Computed values

| Crystal | Symmetry | Case | Method | Remark | Top optical phonon [cm-1] | experimental value |
|---|---|---|---|---|---|---|
| trigonal W2TiMoS8 | P3m1 | - | r2SCAN+rVV10 | without LO-TO splitting | 463 | - |
| rhombohedral Al2B5N6P | R3m | +1.5% biaxial strain in the (0001) plane | PET-OMat-S (machine-learned potential) | without LO-TO splitting | 1166 | - |
| tetragonal Mg4LaCd | P4/mmm | - | HSE06 hybrid DFT | without LO-TO splitting | 221 | - |
| Pt2Si | I4/mmm | - | rev-vdW-DF2 | without LO-TO splitting | 334 | - |
| trigonal Sn3Pt2S8Se2 | P3m1 | - | rVV10 | without LO-TO splitting | 330 | - |
| Ga3AlP2Sb2 | P3m1 | -1% uniaxial strain along [11-20] | GGA-PBEsol | without LO-TO splitting | 418 | - |
| ScPO4 | P2/c | - | GGA-PBEsol | without LO-TO splitting | 900 | - |
| monoclinic LaLuSi2O7 | C2 | on the lattice of YLuSi2O7 | GGA-PBEsol | without LO-TO splitting | 1016 | - |
| rhombohedral CaAgZn2 | R3m | - | HSE06 hybrid DFT | without LO-TO splitting | 184 | - |
| hexagonal InBiO2 | P63/mmc | -3.6% biaxial strain in the (11-20) plane | PET-OMat-S (machine-learned potential) | without LO-TO splitting | 564 | - |
| CuAlSe2 | P42/m | - | GGA-PBEsol | without LO-TO splitting | 426 | - |
| trigonal Sn4S3Se3Te2 | P3m1 | - | rVV10 | without LO-TO splitting | 277 | - |
| tetragonal MgIn2GeN4 | I-42m | on the lattice of MgIn2SnN4 | r2SCAN meta-GGA | without LO-TO splitting | 623 | - |
| hexagonal La2O3 | P-3m1 | - | GGA-PBEsol | without LO-TO splitting | 438 | highest zone-centre phonon 408 cm⁻¹ (single crystal, Raman spectroscopy) |
| trigonal Ta3V3CN2 | P3m1 | - | PET-OMAD-S (machine-learned potential) | without LO-TO splitting | 685 | - |
| tetragonal Pb2SSe | I41/amd | at 3 GPa | r2SCAN meta-GGA | without LO-TO splitting | 190 | - |